First-principles data

Within PBEsol, BaCoFeAs2 [I-4m2] (-2% biaxial strain in the (001) plane) is found to have an atomic volume of 18.6 Å³/atom.
When unstrained GaAs (F-43m) is measured, the highest zone-centre phonon is 269 cm⁻¹ (far-infrared ellipsometry). gallium monoarsenide (-3% uniaxial strain along [001], other dimensions held) was studied in Tersoff (force field) (remark: without LO-TO splitting), where its highest-frequency Γ mode without LO–TO splitting equals 365 cm-1.
Within GLLB-SC, cubic K2TeBr6 [Fm-3m] is found to have a theoretical direct band gap of 3.335 eV.
Within PBE, strontium tin oxide [Pm-3m, No. 221] (on the lattice of SrTiO3) (remark: without LO-TO splitting) is found to have a highest-frequency Γ mode without LO–TO splitting of 844 cm-1.
Within LDA, Ti2HfMoC4 [C2/m] (+1.2% uniaxial strain along [010]) is found to have a D(E) averaged from about 0.2 eV below to about 0.2 eV above EF of 0.334 states/eV per atom, a strain energy of 2.222 meV/atom and a stress along the uniaxial loading direction (positive for tension) of 5.788 GPa.
Within PBEsol, a two-dimensional crystal of S2Se2SnTi is found to have a lowest ω_opt(Γ) (< 0 if imaginary) of 25.75 cm-1.
Measurements on Ag (Fm-3m) find a volume of 17.06 Å³/atom (diffraction). metallic silver was studied in r²SCAN, where its atomic volume equals 17.4 Å³/atom.
titanium orthosilicate [Cmmm, No. 65] was studied in PBE (remark: doubtful), where its lowest ω_opt(Γ) (< 0 if imaginary) equals 25.77 cm-1 and its average high-frequency dielectric constant equals 5.748.